First-principles data

PET-OMAD-S (machine-learned potential) predicts that Y4Ge2N (No. 139) (remark: without LO-TO splitting) has a highest-frequency Γ mode without LO–TO splitting of 492 cm-1. HSE06 gives MgY3C (Pm-3m) (on the lattice of MgY3O) (remark: without LO-TO splitting) a highest-frequency Γ mode without LO–TO splitting of 268 cm-1. PBEsol predicts that MgMoPd6 (No. 123) (remark: without LO-TO splitting) has a highest-frequency Γ mode without LO–TO splitting of 262 cm-1. rVV10 predicts that C5N4 (R3c) (at 1.5 GPa) (remark: without LO-TO splitting) has a highest-frequency Γ mode without LO–TO splitting of 2293 cm-1. r²SCAN gives ordered Mg0.5Cd1.5GeO4 (No. 166) (remark: without LO-TO splitting) a highest-frequency Γ mode without LO–TO splitting of 748 cm-1. r²SCAN gives Co2NiGe3 (No. 12) (remark: doubtful: it relaxed to a cell whose proportions differ from the given one's by over 8%; without LO-TO splitting) a highest-frequency Γ mode without LO–TO splitting of 295 cm-1. PET-OMat-S (machine-learned potential) gives ordered Hf0.5Ti0.5Al3 (No. 187) (remark: without LO-TO splitting) a highest-frequency Γ mode without LO–TO splitting of 330 cm-1. HISS predicts that ordered Ba0.5Ca0.5Se (No. 194) (remark: without LO-TO splitting) has a highest-frequency Γ mode without LO–TO splitting of 249 cm-1. r²SCAN gives TaPt2 (No. 63) (uniaxial [100] strain of +0.75%) (remark: without LO-TO splitting) a highest-frequency Γ mode without LO–TO splitting of 178 cm-1. HSE06+D3(BJ) predicts that ThSe2Cl2 (No. 12) ((001) in-plane biaxial strain of -3%) (remark: without LO-TO splitting) has a highest-frequency Γ mode without LO–TO splitting of 305 cm-1. r²SCAN gives In4Al2PSb5 (No. 156) ((0001) in-plane biaxial strain of +3%) (remark: without LO-TO splitting) a highest-frequency Γ mode without LO–TO splitting of 328 cm-1. HSE06 gives WAlN2 (No. 156) (remark: without LO-TO splitting) a highest-frequency Γ mode without LO–TO splitting of 802 cm-1. rev-vdW-DF2 predicts that AlBN2 (No. 6) (uniaxial [100] strain of +2%) (remark: without LO-TO splitting) has a highest-frequency Γ mode without LO–TO splitting of 1386 cm-1. PET-OMAD-S (machine-learned potential) gives SnPtGe (No. 216) (remark: without LO-TO splitting) a highest-frequency Γ mode without LO–TO splitting of 154 cm-1. MACE-MPA-0 (machine-learned potential) gives TaAu3 (No. 59) (remark: without LO-TO splitting) a highest-frequency Γ mode without LO–TO splitting of 143 cm-1. PBEsol gives ordered Zn0.5Hg0.5Se0.25Te0.75 (No. 156) (remark: without LO-TO splitting) a highest-frequency Γ mode without LO–TO splitting of 187 cm-1. r²SCAN predicts that Fr6H2BrCl3 (No. 8) ((100) in-plane biaxial strain of +1.5%) (remark: without LO-TO splitting) has a highest-frequency Γ mode without LO–TO splitting of 531 cm-1. PET-OMAD-S (machine-learned potential) gives CsVP2 (No. 227) (remark: without LO-TO splitting) a highest-frequency Γ mode without LO–TO splitting of 500 cm-1. r²SCAN gives NaHS (P21/m) (remark: without LO-TO splitting) a highest-frequency Γ mode without LO–TO splitting of 2636 cm-1. PBEsol gives Hf3Ge3N8 (No. 166) ((11-20) plane strained biaxially by +3%, remaining dimensions unchanged) (remark: without LO-TO splitting) a highest-frequency Γ mode without LO–TO splitting of 787 cm-1. HSE06 gives Ca2MoO5 (No. 5) (at 3 GPa) (remark: without LO-TO splitting) a highest-frequency Γ mode without LO–TO splitting of 856 cm-1. r²SCAN gives RhPt (No. 141) (remark: without LO-TO splitting) a highest-frequency Γ mode without LO–TO splitting of 214 cm-1. PBEsol gives vacancy-ordered double perovskite rubidium hexachlorostannate(IV) (uniaxial [001] strain of -1%) (remark: without LO-TO splitting) a highest-frequency Γ mode without LO–TO splitting of 303 cm-1. Experimentally, unstrained Rb2SnCl6 (Fm-3m) has a highest zone-centre phonon of 318.2 cm⁻¹ (single crystal, 295 K, Raman). PBEsol predicts that BaLa2Zn2 (Cmmm) (on the lattice of BaCa2Zn2) (remark: without LO-TO splitting) has a highest-frequency Γ mode without LO–TO splitting of 166 cm-1. Stillinger-Weber (force field) predicts that Hg2Cd4SeTe5 (P3m1) (remark: without LO-TO splitting) has a highest-frequency Γ mode without LO–TO splitting of 218 cm-1. HSE06+D3(BJ) predicts that 1T-zirconium(IV) telluride (+4.5% uniaxial deformation along [1-100], cell otherwise fixed) (remark: without LO-TO splitting) has a highest-frequency Γ mode without LO–TO splitting of 231 cm-1. HSE06 gives L12 titanium trialuminide ((001) plane strained biaxially by +1%, remaining dimensions unchanged) (remark: without LO-TO splitting) a highest-frequency Γ mode without LO–TO splitting of 344 cm-1. r²SCAN predicts that L12 MnPt3 (remark: without LO-TO splitting) has a highest-frequency Γ mode without LO–TO splitting of 208 cm-1. PBEsol predicts that η-AuSn4 (No. 68) (uniaxial [100] strain of +1.5%) (remark: without LO-TO splitting) has a highest-frequency Γ mode without LO–TO splitting of 139 cm-1. PET-OMat-S (machine-learned potential) gives VMoN2 (Amm2) (remark: without LO-TO splitting) a highest-frequency Γ mode without LO–TO splitting of 653 cm-1. PET-OMat-S+D3(BJ) (machine-learned potential) gives ordered GaTe0.75Se0.25 (No. 156) (remark: without LO-TO splitting) a highest-frequency Γ mode without LO–TO splitting of 281 cm-1. r²SCAN gives In2Al2NP3 (Amm2) (remark: without LO-TO splitting) a highest-frequency Γ mode without LO–TO splitting of 589 cm-1.